copper(III) fluoride (CuF$_{3}$) (C2/m), +1.5% shear strain between [010] and [001]
functional: DFT-LDA
remark: doubtful: a missing or small moment may come from starting with too little spin, or none
magnetic moment: 0.00 μ_B/atom

HfZrN$_{2}$ (P$\bar{6}$m2), started as P3m1
functional: vdW-DF2
remark: doubtful: it includes the strain energy of another functional's geometry
relative energy vs. the P$\bar{6}$m2 polymorph: -0.05 meV/atom

Ti$_{4}$Fe$_{5}$Ga (P4/mmm)
functional: r2SCAN meta-GGA
E$_{f}$: -0.20 eV atom⁻¹

MgHfO3 (P4mm)
functional: r2SCAN meta-GGA
remark: doubtful
E$_{f}$: -3.17 eV atom⁻¹

CsRbLa2O4 (P-6m2), -2% uniaxial strain along [1-100]
functional: WC
calculated band-gap energy: 2.96 eV

YLi2Sn2 (P4/nmm)
functional: HSEsol
calculated band-gap energy: 0.00 eV

Ti2Co3Ge (P63/mmc)
functional: SevenNet-0 (machine-learned potential)
remark: without LO-TO splitting
top zone-centre optical mode: 358 cm⁻¹

Cd$_{3}$HgTe$_{4}$ (Amm2)
functional: DFT (PBEsol)
energy difference ΔE with respect to the I$\bar{4}$2m ordered configuration: -0.503 meV/atom

VNiGe (P4/nmm)
functional: MACE-MPA-0 (machine-learned potential)
B$_{0}$: 162 GPa

C$_{4}$H$_{7}$I$_{2}$NS$_{2}$ (Cc), at 10 GPa
functional: rVV10
volume: 11.0 Å3/atom
expt.: C4H7I2NS2 (Cc) at ambient pressure: volume 15.58 Å³/atom (293 K, diffraction)

TaWN$_{2}$ (P$\bar{3}$m1)
functional: DFT (PBEsol)
E$_{f}$: -0.77 eV atom⁻¹

C$_{8}$H$_{4}$As$_{2}$ (P2$_{1}$/c), at 4 GPa
functional: HSE06+D3
calculated minimum direct band gap: 1.457 eV

CuPtPd$_{4}$Au$_{2}$ (I4/mmm)
functional: DFT (PBEsol)
density of states within about 0.2 eV of the Fermi energy: 0.978 states/eV per atom

CaFeIrGe2 (F222), I-4m2 order
functional: DFT (PBEsol)
remark: doubtful: it relaxed to a cell whose proportions differ from the given one's by over 8%
density of states within about 0.4 eV of the Fermi energy: 0.692 states/eV per atom
spin polarization near the Fermi level: -41.57 %
largest atomic spin magnetic moment: 0.891 Bohr magnetons

Ta2RhPt (Cmmm)
functional: MACE-MPA-0 (machine-learned potential)
E$_{f}$: -0.58 eV atom⁻¹

La$_{2}$CoAlO$_{6}$ (R$\bar{3}$)
functional: DFT (PBEsol)
remark: without LO-TO splitting
top zone-centre optical mode: 744 cm⁻¹